Simulation summary

* PbSiP₂ in P3m1, under biaxial strain of -0.5% in the (0001) plane: optB88-vdW (remark: doubtful: the gap is so narrow that the bands may be crossed or inverted) theoretical band gap E_g 0.08 eV
* ordered Hf₀.₇₅Ti₀.₂₅O₂ in I-42m: HSE06 theoretical band gap E_g 5.07 eV
* Sn2Si3C4Ge in R3m, at 4.5 GPa: rev-vdW-DF2 mean density of states in a window of roughly ±0.2 eV centred on E_F 0.200 states/eV per atom
* Al₂GaPAs₂ in P3m1, under biaxial strain of +1.5% in the (0001) plane: PBE ε_zz (z normal to the (0001) plane) -0.680 %
* MnCo₃Fe₄ in P4/mmm: MACE-MPA-0 (machine-learned potential) isotropic shear modulus μ (Hill approximation) 92.94 GPa, Hill-averaged Young's modulus 236.3 GPa, C11 242.6 GPa, C12 137.9 GPa, C13 138.2 GPa, C33 235.3 GPa
* spinel cadmium stannate: PBE lattice constant a 9.308 angstrom, ρ 6.713 g/cm^3, mean nearest-neighbor separation 2.099 angstrom [experiment: a = 9.206 Å (cubic spinel)]
* FeRuBi₂O₆ in C2/m: LDA mean density of states in a window of roughly ±0.2 eV centred on E_F 0.711 states/eV per atom, spin polarization ratio near the Fermi energy -36.48 %, max. atomic spin moment m_s 3.189 μB
* Mo₄SSe₆Te in Pm, uniaxial [010] strain of +1.5%: PBE+D3(BJ) distance from S to its farthest first-shell neighbor 2.420 angstrom, mean ε_trans -0.285 %
* trigonal selenium: LDA (remark: doubtful: it relaxed to a cell whose proportions differ from the given one's by over 8%) bulk modulus B 39 GPa [experiment: bulk modulus = 8.3 GPa (298 K)]
* Cu₂FeWSb₂ in P4mm, uniaxial ε_[110] = +4.5%, ε_⊥ = 0: PBEsol max. atomic spin moment m_s 2.003 μB, strain energy 22.45 meV/atom, axial stress under uniaxial loading (tensile positive) 9.390 GPa
* calcium lanthanum sulfide (CaLa₂S₄) in I-42d: PBEsol theoretical minimum vertical band gap 2.029 eV [experiment: CaLa2S4 (Th3P4 type, I-43d): band gap = 2.7 eV (powder)]
* RbSnI3 in Pm-3m: B3LYP theoretical band gap E_g 1.48 eV
* Zr₂CaPbO₆ in Cmmm: r2SCAN hole effective mass (harmonic mean over directions) 0.534 m0
* Ti₂ZrSr₃O₉ in P4/mmm, under biaxial strain of -1.5% in the (001) plane: PBE strain energy 7.059 meV/atom, ⟨σ_∥⟩ (tension positive) -5.671 GPa
* TaTiBa₂O₆ in P4/mmm: PBE E_f -3.05 eV per atom
* ZrSrCO in P3m1: PBEsol theoretical minimum vertical band gap 1.572 eV
* chalcopyrite magnesium silicon nitride: HSE06@PBE theoretical minimum vertical band gap 4.981 eV [experiment: MgSiN2 (Pna21): smallest direct gap = 6.35 eV (film, optical transmittance)]
* potassium pyrovanadate (K₄V₂O₇) in C2/m: r2SCAN max. atomic spin moment m_s 0.000 μB
* ordered Ga₀.₇₅Al₀.₂₅N in Cm, (100) biaxial strain, ε_∥ = +3%, ε_⊥ = 0: HSE06@PBE theoretical minimum vertical band gap 2.931 eV [experiment: Ga0.75Al0.25N (alloy, P63mc): band gap = 3.95 eV (film, 106 nm, 300 K, spectroscopic ellipsometry)]
* SnGeSiSe₆ in P2: PBE E_f -0.11 eV per atom
* HfSrN₂ in P4/nmm, pressure: 20 GPa: r2SCAN lattice constant a 3.872 angstrom, cell length c 7.805 angstrom, ρ 8.346 g/cm^3, mean nearest-neighbor separation 2.083 angstrom, mean distance between the hafnium site and the 5 closest atoms 2.050 angstrom
* CuAlCr4S8 in F-43m, -0.75% biaxial strain in the (001) plane: PBE (remark: without LO-TO splitting) maximum zone-center phonon frequency (no LO-TO splitting) 408 1/cm
* monoclinic cobalt monogermanide, under biaxial strain of +2.4% in the (001) plane: LDA mean density of states in a window of roughly ±0.2 eV centred on E_F 0.590 states/eV per atom, ⟨σ_∥⟩ (tension positive) 7.729 GPa
* CdInGaO4 in Imma, -1.5% biaxial strain in the (100) plane: PBE theoretical minimum vertical band gap 1.081 eV